DFT results

vdW-DF3-opt2 predicts that MgS [P6_3mc, no. 186] (started as P63mc) has a cell volume per atom of 22.7 Å^3/atom. Experimentally, MgS (Fm-3m) has a volume of 17.61 Å³/atom (diffraction).

DFT (PBEsol) predicts that Rb2CsNbO4 [Aem2, no. 39] has an effective mass of electrons of 0.54 mₑ.

HSE06 hybrid DFT predicts that Ag7Sn [Fmmm, no. 69] has a computed energy band gap of 0.00 eV.

rVV10 gives SiSSe [Ima2, no. 46] an effective mass of electrons of 0.74 mₑ.

r2SCAN meta-GGA gives ordered TiAuAl0.5Ga0.5 [P-4m2, no. 115] a B0 of 131 GPa.

r2SCAN meta-GGA predicts that Nb2W2CN2 [C2] (Imm2 order) has a DOS within ~0.4 eV of EF of 0.356 states/eV per atom.

PET-MAD-S 1.6+D3(BJ) (machine-learned potential) gives C12H4F4At2O2 [P-1] a Voigt–Reuss–Hill shear modulus of 4.41 GPa, an E_VRH of 11.85 GPa and a ν (Hill average) of 0.343.

PET-MAD-S 1.6 (machine-learned potential) predicts that GeTe [P6_3/mmc, no. 194] has a B0 of 48 GPa. In the lab, GeTe (R3m) shows a bulk modulus of 36.7 GPa (resonant ultrasound spectroscopy at room temperature).

DFT (PBEsol) gives CsRb3Na2Li2Te4 [Fmm2] an effective mass of electrons of 0.22 mₑ.

r2SCAN meta-GGA gives ordered CdSnAs0.5Sb1.5 [C2, no. 5] a lattice constant a of 14.22 Å, a unit-cell parameter b of 6.481 Å, a unit-cell parameter c of 6.446 Å, a ρ_calc of 5.635 g/cc, a mean nearest-neighbour distance of 2.722 Å and a conventional unit cell angle β of 116.4 °.

DFT (PBEsol) gives Ta3Ru3Pd2 [Pmmm, no. 47] a cell volume per atom of 15.1 Å^3/atom.

SCAN predicts that CaSb2O4 [I4/mmm, no. 139] has a cell volume per atom of 14.9 Å^3/atom.

r2SCAN meta-GGA gives an atomically thin sheet of As5P (remark: doubtful: it relaxed to a cell whose proportions differ from the given one's by over 8%) an electron affinity (EA) of 3.79 eV.

DFT (PBEsol) gives FeRhNi4 [Amm2, no. 38] (-1% biaxial strain in the (001) plane) a magnetic moment of 1.03 Bohr magnetons per atom.

r2SCAN+D3(BJ) gives C24H16 [P2_1, no. 4] (at 4 GPa) a computed smallest valence-to-conduction band gap at the same k-point of 0.664 eV. Experiment gives C24H16 (P21) an optical gap of 2.21 eV (film, UV-vis absorption onset).

DFT (PBEsol) gives ordered Hf0.75Ti0.25O2 [R-3m, no. 166] an effective mass of electrons of 2.31 mₑ.

r2SCAN+rVV10+SOC gives SrRuO3 [P63mc] (at 15 GPa) a DOS within ~0.2 eV of EF of 0.647 states/eV per atom.

MN15 gives CaIrO3-type MgGeO3 (+1% biaxial strain in the (001) plane, other dimensions held) a computed smallest valence-to-conduction band gap at the same k-point of 6.884 eV. In the lab, unstrained MgGeO3 (Pbca) shows an optical gap of 5.68 eV (polycrystal, 295 K, diffuse reflectance).

r2SCAN meta-GGA predicts that FePbGe [P4_2/mcm, no. 132] has a cell volume per atom of 19.0 Å^3/atom.

PET-OMat-S+D3(BJ) (machine-learned potential) predicts that MgAl2SnO6 [P-3m1, no. 164] (at 1.5 GPa) has a cell volume per atom of 11.2 Å^3/atom.

DFT (PBEsol) predicts that NiZrO3 [R-3] has an effective mass of electrons of 2.01 mₑ.

Stillinger-Weber (force field) predicts that ordered Cd0.25Hg0.75S [R3m, no. 160] (+1.6% uniaxial strain along [1-100]) has a strain energy Es of 1.531 meV atom⁻¹ and a tension-positive uniaxial stress of 1.232 GPa.

PET-OMAD-S (machine-learned potential) gives HfV2C2 [C2, no. 5] a formation energy of -0.58 eV/atom.

PBEsol+DMFT predicts that Hf2NbSb [P4/mmm, no. 123] has a largest screened d-shell local moment in the paramagnetic phase of 0.092 μB, a largest instantaneous d-shell magnetic moment of 1.699 μB and a quasiparticle mass enhancement factor m*/mb of 1.049.